Calculated properties

compound  symmetry  system  functional  remark  result  experiment
Hf4WN4  I4/m  +2.4% biaxial strain in the (100) plane  MACE-MPA-0 (machine-learned potential)  -  mean atomic volume 12.8 Å^3/atom  -
zincblende SiGe  -  -  DFT-LDA  -  mean atomic volume 20.8 Å^3/atom  -
Ti-Mo compound TiMo  C2/m  -  DFT (r2SCAN)  -  mean bond length between the Ti site and its 14 nearest neighbours 2.934 Å  -
PuRh2Si2 (plutonium rhodium silicide)  I4/mmm  biaxial ε_∥ = +1%, (100) plane  TASK  not the ground state  magnetization M 1.16 μB/atom  -
CsMg4SbBi2  P4/mmm  -  DFT-LDA  -  bulk modulus B 29 GPa  -
NiMoF6 (nickel molybdenum fluoride)  R-3  -  DFT (r2SCAN)  -  mean atomic volume 12.6 Å^3/atom  -
cubic double perovskite Sr2AlNbO6  -  biaxial ε_∥ = +1.5%, (111) plane  hybrid DFT (HSE06)  -  calculated band-gap energy 4.47 eV  -
Hg2GeTe4  I-4  -  DFT (PBEsol)  doubtful: the gap is so narrow that the bands may be crossed or inverted  calculated E_g (direct) 0.046 eV  band gap = 0.4 eV (polycrystal, Goldsmid-Sharp estimate from the measured Seebeck maximum)
Mn5Au  P-62m  -  DFT (r2SCAN)  doubtful  bulk modulus B 82 GPa  -
TiSeS  P-4m2  -  DFT (r2SCAN)  -  density of states within about 0.4 eV of the Fermi energy 0.201 states/eV per atom  -
Ta5Nb4  I4/mmm  -  DFT (r2SCAN)  -  mean atomic volume 18.0 Å^3/atom  -
CoCuInSb  P2/m  -  DFT-LDA  -  density of states within about 0.2 eV of the Fermi energy 0.559 states/eV per atom  -
CdZrSi2O7  C2  uniaxial [100] strain of -4.5%, laterally clamped  DFT (PBEsol)  -  directionally averaged hole effective mass (harmonic mean) 2.309 m_e; elastic strain energy 21.95 meV per atom; σ (uniaxial, tension positive) -12.72 GPa  -
TiCrB4  P6/mmm  on the lattice of MnCrB4  r2SCAN+SOC  -  calculated band-gap energy 0.00 eV  -
SiTe2  Pa-3  -  r2SCAN+rVV10  -  formation enthalpy 0.23 eV atom⁻¹  -
W5TaNi2  P-4m2  -  r2SCAN+rVV10  -  mean atomic volume 14.7 Å^3/atom  -
Ti3Si5Ge  C2  -0.75% uniaxial deformation along [100]  hybrid DFT (HSE06)  -  calculated band-gap energy 0.00 eV  -
In2ScAl5N8  Cm  -  DFT-LDA  -  formation enthalpy -1.34 eV atom⁻¹  -
SnAl2GeP4  Fmm2  -  rMS-RPBEl  -  formation enthalpy -0.17 eV atom⁻¹  -
Ti-Ni compound Ti7Ni6  R-3m  -  DFT (r2SCAN)  -  a-axis lattice constant 4.836 Å; c-axis length 25.92 Å; crystallographic density D_x 6.520 g/cc; average nearest-neighbor distance 2.511 Å  -
Ru-Ni-Cu compound Ru2NiCu5  C2/m  -  DFT (PBEsol)  -  mean bond length between the Ru site and its 14 nearest neighbours 2.666 Å  -
Li4Sr4As3P  Pm  at p = 2 GPa  hybrid DFT (HSE06)  -  longest As–X distance (X = first-shell neighbor) 3.205 Å; volumetric change -4.356 %  -
NaReF6 (sodium rhenium fluoride)  R-3m  -  DFT (PBEsol)  doubtful: the average over energy may be far from the value at the Fermi level itself, and can even change the other way  density of states within about 0.2 eV of the Fermi energy 0.908 states/eV per atom  -
Al4SiC4  P6_3mc  at p = 4.5 GPa  hybrid DFT (HSE06)  -  effective mass of electrons 0.33 m_e  -